Computed values

[r²SCAN] Cu3Ag3In2 in R-3m, 1 + 1 superlattice: volume = 16.2 Å³/atom
[PBEsol] Nb5V5Cr2 in Pmmm, 1 + 1 superlattice: volume = 14.6 Å³/atom
[r²SCAN] Sr2Ni4GaGe in P21/m, 2 + 2 superlattice: volume = 19.2 Å³/atom
[PET-OMAD-S (machine-learned potential)] BaSrZn2Si2 in P4mm: volume = 23.5 Å³/atom
[MS0] LiPdAu in Imma, 1 + 1 superlattice: volume = 17.3 Å³/atom
[r²SCAN] LiIn2AsS2 in I-4m2: volume = 24.6 Å³/atom
[CHGNet 0.3.0 (machine-learned potential)] TmCd3 in Pm-3m: volume = 23.5 Å³/atom [lab value: TmCd3 (Cmcm): volume = 22.60 Å³/atom (diffraction)]
[r²SCAN] Sr2Ag2Pd2ZnGe3 in P2, 2 + 2 superlattice: volume = 20.7 Å³/atom
[PBEsol] Sc2CuAl3 in P3m1: volume = 17.3 Å³/atom
[AM05] K6OSeS in P3m1, 1 + 1 superlattice: volume = 28.0 Å³/atom
[PET-OMat-S (machine-learned potential)] D023 ZrAl3 in I4/mmm: volume = 17.5 Å³/atom [lab value: volume = 17.28 Å³/atom (diffraction)]
[SevenNet-0 (machine-learned potential)] MnVFeSi in F-43m, 1 + 1 superlattice (remark: not the ground state): volume = 11.5 Å³/atom
[LDA] BaCaMg4Sb4 in Cmmm, 1 + 1 superlattice: volume = 27.5 Å³/atom
[r²SCAN] CaAg2 in P6/mmm: volume = 23.5 Å³/atom [lab value: CaAg2 (Imma): volume = 23.05 Å³/atom (diffraction)]
[r²SCAN] MgZnC in P4/nmm, 3 + 3 superlattice: volume = 12.3 Å³/atom
[SevenNet-0 (machine-learned potential)] ordered NdCd0.5Hg0.5 in P4/mmm, 1 + 1 superlattice: volume = 28.8 Å³/atom
[PET-OMat-S (machine-learned potential)] TaNbMn2Fe2 in Pmma, 2 + 2 superlattice: volume = 13.0 Å³/atom
[PBEsol] C15 HfCr2: volume = 14.3 Å³/atom
[r²SCAN] TaNi in Pmma: volume = 14.1 Å³/atom
[optB88-vdW] hcp palladium: volume = 15.3 Å³/atom [lab value: Pd (Fm-3m): volume = 14.71 Å³/atom (diffraction)]
[r²SCAN] Mn2FeCo in C2/m, 2 + 2 superlattice: volume = 10.2 Å³/atom
[LDA] B2 HfRu in Pm-3m: volume = 16.1 Å³/atom [lab value: volume = 16.90 Å³/atom (diffraction)]
[HSE06] Ta3Te in Pm-3n: volume = 18.2 Å³/atom
[r²SCAN] HgRu2P in Cmcm: volume = 15.6 Å³/atom